Computed values

According to GGA-PBEsol, RbCl (Pm-3m) (+3.6% uniaxial strain along [110], other dimensions held) has a computed minimum vertical band gap of 4.817 eV. Experimentally, unstrained RbCl (rock salt, Fm-3m) has a band gap of 8.5 eV (mostly low-temperature values).
At the GGA-PBE level, ordered Sn₀.₅Si₀.₅Se₂ (C2) (under biaxial strain of -1.5% in the (010) plane) shows a computed minimum vertical band gap of 0.885 eV.
At the BLYP level, a sheet of BiSbS3 shows a computed minimum vertical band gap of 1.560 eV.
At the TPSS level, GeHf₅N₈ (I4̄) (under biaxial strain of +1% in the (001) plane) shows a computed minimum vertical band gap of 1.885 eV.
According to WC, SrTiO3 (Pm-3m) (on the lattice of SrZrO3) has a computed minimum vertical band gap of 1.927 eV. In experiments on unstrained SrTiO3 (perovskite, Pm-3m), the smallest direct gap is 3.75 eV (ellipsometry).
At the GGA-PBE level, AlSc₂N₃ (Immm) shows a computed minimum vertical band gap of 1.585 eV.
According to GGA-PBE, Ta3NbO10 (Pm) has a computed minimum vertical band gap of 2.629 eV.
At the PBE+D3 level, AlGaF6 (R-3) (+1.5% biaxial strain in the (0001) plane) shows a computed minimum vertical band gap of 5.677 eV.
According to HSE06@PBE, Hf₂SrPbO₆ (P4/mmm) has a computed minimum vertical band gap of 4.735 eV.
According to HSE06@PBE, chalcopyrite GaAgSe₂ has a computed minimum vertical band gap of 1.312 eV. When it is measured, the band gap is 1.8 eV (chalcopyrite, 298 K).
According to B3LYP, GaScLa₂O₆ (Fm3̄m) has a computed minimum vertical band gap of 5.008 eV.
According to rSCAN, AlBNP (P3m1) has a computed minimum vertical band gap of 1.703 eV.
At the GGA-PBEsol level, CaHI (P63/mmc) shows a computed minimum vertical band gap of 3.230 eV.
According to LDA, AlLuLa₂O₆ (P6̄m2) has a computed minimum vertical band gap of 3.392 eV.
At the B3LYP level, Sn₃BaO₄ (Cm) (external pressure of 2 GPa) shows a computed minimum vertical band gap of 1.884 eV.
At the PBE0@PBE level, Ga₂AlIn₃N₆ (P31m) (uniaxially strained by -1.5% along [0001]) shows a computed minimum vertical band gap of 2.376 eV.
At the TASK level, ZB InAs (under biaxial strain of -1% in the (001) plane) shows a computed minimum vertical band gap of 0.692 eV. Experimentally, unstrained InAs (sphalerite, F-43m) has a band gap of 0.36 eV (at Γ).
At the GGA-PBE level, ordered Ge₀.₁₂₅Si₀.₈₇₅C (P3m1) (+2% [0001] uniaxial strain, lateral dimensions fixed) shows a computed minimum vertical band gap of 3.358 eV.
At the GGA-PBEsol level, ST12 Ge shows a computed minimum vertical band gap of 0.437 eV.
At the HSE06 level, pyrochlore Pb2Ta2O7 (Fd-3m) (at 3 GPa) shows a computed minimum vertical band gap of 2.589 eV.
At the HSE06@PBE level, alpha-Si₃N₄ (uniaxially strained by +1.2% along [0001]) shows a computed minimum vertical band gap of 6.305 eV. As measured, unstrained Si3N4 (P31c) has an optical gap of 5.6 eV (powder, diffuse reflectance edge).
According to LDA, AlB₇N₈ (Fmm2) (external pressure of 0.5 GPa) has a computed minimum vertical band gap of 3.543 eV.
At the HSE06 level, Sc₂O₃ (R3m) shows a computed minimum vertical band gap of 5.277 eV. In the lab, Sc2O3 (Ia-3) shows an optical gap of 5.65 eV (polycrystal, Tauc analysis of the UV absorption edge).
At the HSE06 level, a sheet of BiSbSe3 shows a computed minimum vertical band gap of 1.544 eV.